YLaSi2O7 (space group C2)
functional: GGA-PBEsol
bulk modulus B0: 128 GPa

cubic germanium telluride
functional: r²SCAN
volume: 26.6 Å³/atom
measured: volume = 26.81 Å³/atom (diffraction)

PbGe2SiO8 (space group C2), uniaxial strain ∥ [100]: +0.5%
functional: GGA-PBE
longest center-to-vertex distance in the Si coordination polyhedron: 1.649 angstrom
strain averaged over the two transverse directions: -0.080 %

NaLaZr2O6 (space group Imm2)
functional: GGA-PBEsol
volume: 13.3 Å³/atom

Gd3Ge2Si3 (space group P-62c)
functional: PBE+U
magnetic moment: 0.00 Bohr magnetons per atom

ordered NaBa1.5Sr1.5 (space group R3m)
functional: SevenNet-0 (machine-learned potential)
minimum optical phonon frequency ω_min at the Γ point (imaginary modes negative): 34.13 cm^-1

CrMoN2 (space group P-3m1), ordering with P-3m1 symmetry, 62% of pairs unlike
functional: DFT-LDA
remark: doubtful: the cells may differ in a second way, such as a distortion that only some of them made, so their differences needn't come from the stated change
volume: 8.8 Å³/atom

TiTaAl4 (space group F222)
functional: PET-OMat-S (machine-learned potential)
volume: 16.6 Å³/atom

AlBNP (space group P-6m2)
functional: PBE+D3(BJ)
lattice parameter a: 3.161 angstrom
unit-cell parameter c: 6.477 angstrom
crystallographic density Dx: 2.453 g/cc
average nearest-neighbor distance: 1.825 angstrom
minimum first-shell coordination distance d_min of N: 1.825 angstrom
longest center-to-vertex distance in the N coordination polyhedron: 1.825 angstrom

MnFeNi2 (space group Pmmm)
functional: GGA-PBE
volume: 11.8 Å³/atom

TiSnTe4 (space group P2/m), at p = 4 GPa
functional: PBE+D3(BJ)
electronic DOS in a window of about ±0.2 eV centered on the Fermi energy: 0.525 states/eV per atom

Sn2SbTaO6 (space group Pmm2)
functional: r²SCAN+rVV10
volume: 15.4 Å³/atom

ScSbSe2Te, sheet, biaxial strain ε∥ = +1%
functional: GGA-PBE
remark: without LO-TO splitting
maximum zone-center phonon frequency (no LO-TO splitting): 244 cm^-1

Co2Cu (space group I4/mcm)
functional: GGA-PBE
E_f: 0.39 eV per atom

fluorite magnesium fluoride (space group Fm-3m)
functional: SevenNet-0 (machine-learned potential)
volume: 10.5 Å³/atom
measured: MgF2 (P42/mnm): volume = 10.88 Å³/atom (diffraction)

rutile molybdenum dioxide (space group P4_2/mnm)
functional: GGA-PBE
E_f: -1.91 eV per atom
measured: formation enthalpy = -130 kcal/mol (tetragonal, TiO2 type, 298 K)

cubic cadmium telluride, at p = 1 GPa
functional: GGA-PBE
hole effective mass mh* harmonically averaged over directions: 0.148 m_e
measured: CdTe (zincblende, F-43m) at ambient pressure: hole mass = 0.66 m_e (77 K)

WTiSi (space group Cmcm)
functional: DFT-LDA
E_f: -0.17 eV per atom

Ni2Al (space group P-3m1)
functional: DFT-LDA
electronic DOS in a window of about ±0.2 eV centered on the Fermi energy: 0.516 states/eV per atom

MgCdZn4O6 (space group P3m1)
functional: GGA-PBE
volume: 13.1 Å³/atom

ordered Ge0.5Si2.5N4 (space group I-4), ε_biax = +2% in the (110) plane, all other strains zero
functional: GGA-PBEsol
strain energy: 14.21 meV/atom
average in-plane stress (σxx + σyy)/2 (tensile > 0): 11.31 GPa

AgPO3 (space group Fd-3m)
functional: r²SCAN
GH: 103.5 GPa
aggregate Young's modulus Y (VRH): 270.5 GPa
elastic modulus C11: 342.6 GPa
elastic modulus C12: 178.8 GPa
elastic modulus C44: 121.1 GPa

Zn4AlVO8 (space group P2/m), uniaxial strain ∥ [001]: +0.8%
functional: GGA-PBE
strain energy: 0.250 meV/atom
tension-positive uniaxial stress: 1.417 GPa

HgZrTa2O8 (space group Cm)
functional: SevenNet-0+D3(BJ) (machine-learned potential)
remark: without LO-TO splitting
maximum zone-center phonon frequency (no LO-TO splitting): 916 cm^-1

CuScF2Cl2 (space group P4mm)
functional: PBE+D3(BJ)
E_f: -2.19 eV per atom

marcasite-type iron diselenide, ε_biax = +1% in the (010) plane
functional: GGA-PBE
minimum optical phonon frequency ω_min at the Γ point (imaginary modes negative): 142.7 cm^-1

Ca2Ge (space group P63/mmc), at 4 GPa
functional: GGA-PBEsol
relative change in volume ΔV/V0: -8.181 %

In2O3 (space group Pbcn)
functional: MACE-MPA-0 (machine-learned potential)
volume: 12.8 Å³/atom
measured: In2O3 (R-3c): volume = 12.61 Å³/atom (diffraction)

SnBi (space group Cmce)
functional: GGA-PBE
longest center-to-vertex distance in the Sn coordination polyhedron: 3.677 angstrom

Ge4SSeTe2 (space group P2/m)
functional: r²SCAN
remark: doubtful: it includes the strain energy of another functional's geometry
E_f: -0.04 eV per atom

Y4AlN5 (space group R-3m)
functional: GGA-PBE
remark: doubtful: it includes the strain energy of another functional's geometry
E_f: -1.48 eV per atom

Be12Co (space group I4/mmm)
functional: PET-OMat-S (machine-learned potential)
E_f: -0.07 eV per atom